## hcp Cd (space group P63/mmc), +4.5% shear strain between [0001] and [11-20]
PET-OMat-S (machine-learned potential) results
remark: without LO-TO splitting
highest phonon wavenumber at q = 0 (without LO–TO splitting): 101 cm⁻¹

## AlGa2As3 (space group #119)
PET-OMat-S (machine-learned potential) results
remark: without LO-TO splitting
highest phonon wavenumber at q = 0 (without LO–TO splitting): 363 cm⁻¹

## rocksalt sodium fluoride, at 3 GPa
GGA-PBEsol results
remark: without LO-TO splitting
highest phonon wavenumber at q = 0 (without LO–TO splitting): 278 cm⁻¹
experiment: NaF (Fm-3m) at ambient pressure: highest zone-centre phonon 250.5 cm⁻¹

## GaBAs2 (space group R3m), +1.5% uniaxial strain along [0001]
GGA-PBEsol results
remark: without LO-TO splitting
highest phonon wavenumber at q = 0 (without LO–TO splitting): 623 cm⁻¹

## AlB2-type YB2 (space group P6/mmm), +1% uniaxial strain along [11-20]
MACE-MPA-0 (machine-learned potential) results
remark: without LO-TO splitting
highest phonon wavenumber at q = 0 (without LO–TO splitting): 598 cm⁻¹

## NbO (space group Pm-3m), at 3 GPa
PET-OMAD-S (machine-learned potential) results
remark: without LO-TO splitting
highest phonon wavenumber at q = 0 (without LO–TO splitting): 498 cm⁻¹

## VFeBi (space group F-43m)
PET-OMat-S (machine-learned potential) results
remark: without LO-TO splitting
highest phonon wavenumber at q = 0 (without LO–TO splitting): 236 cm⁻¹

## magnesium germanium nitride (space group #156)
PBE+D3 results
remark: without LO-TO splitting
highest phonon wavenumber at q = 0 (without LO–TO splitting): 808 cm⁻¹

## AgMo3 (space group #221)
PET-OMat-S (machine-learned potential) results
remark: without LO-TO splitting
highest phonon wavenumber at q = 0 (without LO–TO splitting): 220 cm⁻¹

## NiCu (space group P4/mmm), on the lattice of IrCu
GGA-PBE results
remark: without LO-TO splitting
highest phonon wavenumber at q = 0 (without LO–TO splitting): 208 cm⁻¹

## WNbC (space group #129)
PET-MAD-S 1.6 (machine-learned potential) results
remark: without LO-TO splitting
highest phonon wavenumber at q = 0 (without LO–TO splitting): 694 cm⁻¹

## NiCuRu2 (space group #156)
MACE-MPA-0 (machine-learned potential) results
remark: without LO-TO splitting
highest phonon wavenumber at q = 0 (without LO–TO splitting): 232 cm⁻¹

## 2H-silver cobalt oxide
GGA-PBEsol results
remark: without LO-TO splitting
highest phonon wavenumber at q = 0 (without LO–TO splitting): 647 cm⁻¹

## zinc aluminum selenide (space group #82)
GGA-PBEsol results
remark: without LO-TO splitting
highest phonon wavenumber at q = 0 (without LO–TO splitting): 373 cm⁻¹

## half-Heusler GaLiSi
GGA-PBEsol results
remark: without LO-TO splitting
highest phonon wavenumber at q = 0 (without LO–TO splitting): 362 cm⁻¹

## TiCoCu2 (space group P4mm)
PET-OMat-S (machine-learned potential) results
remark: without LO-TO splitting
highest phonon wavenumber at q = 0 (without LO–TO splitting): 270 cm⁻¹

## gold(I) sulfide (space group #224), at 1 GPa
GGA-PBEsol results
remark: without LO-TO splitting
highest phonon wavenumber at q = 0 (without LO–TO splitting): 417 cm⁻¹

## scheelite-type BaMoO4 (space group I41/a), at 3 GPa
GGA-PBEsol results
remark: without LO-TO splitting
highest phonon wavenumber at q = 0 (without LO–TO splitting): 896 cm⁻¹
experiment: BaMoO4 (I41/a) at ambient pressure: highest zone-centre phonon 892 cm⁻¹ (spontaneous Raman)

## NiAs-type nickel antimonide
GGA-PBEsol results
remark: without LO-TO splitting
highest phonon wavenumber at q = 0 (without LO–TO splitting): 264 cm⁻¹

## half-Heusler MgLiAs
GGA-PBEsol results
remark: without LO-TO splitting
highest phonon wavenumber at q = 0 (without LO–TO splitting): 326 cm⁻¹

## NaN3 (space group R-3m)
PET-OMAD-S (machine-learned potential) results
remark: without LO-TO splitting
highest phonon wavenumber at q = 0 (without LO–TO splitting): 2196 cm⁻¹

## silver bromide (space group #216)
GGA-PBEsol results
remark: without LO-TO splitting
highest phonon wavenumber at q = 0 (without LO–TO splitting): 116 cm⁻¹
experiment: AgBr (Fm-3m): highest zone-centre phonon 85 cm⁻¹ (25 K, far-infrared reflection)

## Al2GaN2As (space group #119)
GGA-PBEsol results
remark: without LO-TO splitting
highest phonon wavenumber at q = 0 (without LO–TO splitting): 590 cm⁻¹

## niobium diarsenide (space group #12)
GGA-PBEsol results
remark: without LO-TO splitting
highest phonon wavenumber at q = 0 (without LO–TO splitting): 296 cm⁻¹
experiment: highest zone-centre phonon 300 cm⁻¹ (monoclinic, single crystal, 10 K, polarized Raman scattering)

## hafnium silicon selenide (space group #129)
GGA-PBEsol results
remark: without LO-TO splitting
highest phonon wavenumber at q = 0 (without LO–TO splitting): 334 cm⁻¹

## zinc-blende CdTe (space group F-43m), at 3 GPa
GGA-PBEsol results
remark: without LO-TO splitting
highest phonon wavenumber at q = 0 (without LO–TO splitting): 158 cm⁻¹
experiment: CdTe (F-43m) at ambient pressure: highest zone-centre phonon 141 cm⁻¹ (Raman scattering)

## tetragonal yttrium dicarbide (space group #139), +2.25% shear strain between [001] and [100]
MACE-MPA-0 (machine-learned potential) results
remark: without LO-TO splitting
highest phonon wavenumber at q = 0 (without LO–TO splitting): 1646 cm⁻¹

## NaYO2 (space group R-3m)
GGA-PBEsol results
remark: without LO-TO splitting
highest phonon wavenumber at q = 0 (without LO–TO splitting): 475 cm⁻¹

## CsCl-type RuHf
GGA-PBEsol results
remark: without LO-TO splitting
highest phonon wavenumber at q = 0 (without LO–TO splitting): 171 cm⁻¹

## L12 scandium trialuminide (space group #221)
GGA-PBE results
remark: without LO-TO splitting
highest phonon wavenumber at q = 0 (without LO–TO splitting): 329 cm⁻¹

## TaV2N3 (space group P-6m2)
PET-MAD-S 1.6 (machine-learned potential) results
remark: without LO-TO splitting
highest phonon wavenumber at q = 0 (without LO–TO splitting): 672 cm⁻¹

## zinc-blende GaP (space group F-43m)
GGA-PBEsol results
remark: without LO-TO splitting
highest phonon wavenumber at q = 0 (without LO–TO splitting): 357 cm⁻¹
experiment: highest zone-centre phonon 364.2 cm⁻¹ (far-infrared ellipsometry)